## aluminum iodate (Al(IO3)3) [P6_3, hexagonal]
HSE06 results
calculated direct gap E_g^dir: 5.18 eV
density: 4.88 g/cc
energy above the convex hull of competing phases: -42 meV per atom

## zinc-blende AlP [F-43m]
HSE06 results
calculated direct gap E_g^dir: 4.17 eV
expt.: smallest direct gap 3.63 eV (zincblende, 4 K, optical)

## gadolinium manganite (GdMnO3) [Pnma, orthorhombic]
r²SCAN+U results
calculated direct gap E_g^dir: 0.47 eV

## ScAgS2 [R3m, rhombohedral]
r²SCANh results
calculated direct gap E_g^dir: 2.95 eV
calculated band gap with SOC: 2.15 eV
density: 4.32 g/cc
energy above the convex hull of competing phases: -13 meV per atom

## HgNa2SiTe4 [I-42m, tetragonal]
r²SCAN results
calculated direct gap E_g^dir: 0.63 eV

## EuLi2GeS4 [I-42m, tetragonal]
HSE06 results
calculated direct gap E_g^dir: 2.19 eV

## PbGa2O4 [Ama2]
HSE06 results
calculated direct gap E_g^dir: 4.86 eV
calculated band gap with SOC: 4.56 eV
density: 6.33 g/cc
energy above the convex hull of competing phases: -18 meV per atom

## B3 beryllium telluride
r²SCANh results
calculated direct gap E_g^dir: 4.57 eV
density: 5.03 g/cc
expt.: smallest direct gap 4.2 eV, density 5.1 g/cm³ (zincblende)

## ZrTb2Se5 [Pnma, orthorhombic]
HSE06 results
remark: 4f levels left out
calculated direct gap E_g^dir: 1.54 eV

## MgSb2Se4 [Cmc2_1, orthorhombic]
HSE06 results
calculated direct gap E_g^dir: 1.75 eV

## CsHoO2 [P63/mmc]
HSE06 results
remark: 4f levels left out
calculated direct gap E_g^dir: 4.44 eV

## monoclinic copper germanium sulfide [Cc, monoclinic]
r²SCANh results
calculated direct gap E_g^dir: 1.16 eV
calculated band gap with SOC: 1.15 eV
density: 4.48 g/cc
energy above the convex hull of competing phases: -8 meV per atom
expt.: band gap 1.59 eV (exciton photoluminescence), density 4.36 g/cm³

## V3ZnO7 [Pnma, orthorhombic]
HSE06 results
calculated direct gap E_g^dir: 3.38 eV

## lithium indium diphosphate (LiInP2O7) [P2_1, monoclinic]
HSE06 results
calculated direct gap E_g^dir: 6.21 eV
calculated band gap with SOC: 6.18 eV
density: 3.48 g/cc
energy above the convex hull of competing phases: -29 meV per atom
expt.: density 3.58 g/cm³ (monoclinic, calculated from lattice parameters)

## InLuO3 [Ibca, orthorhombic]
HSE06 results
calculated direct gap E_g^dir: 3.60 eV

## Mn7SiO12 [I4_1/acd, tetragonal]
r²SCAN results
calculated direct gap E_g^dir: 0.39 eV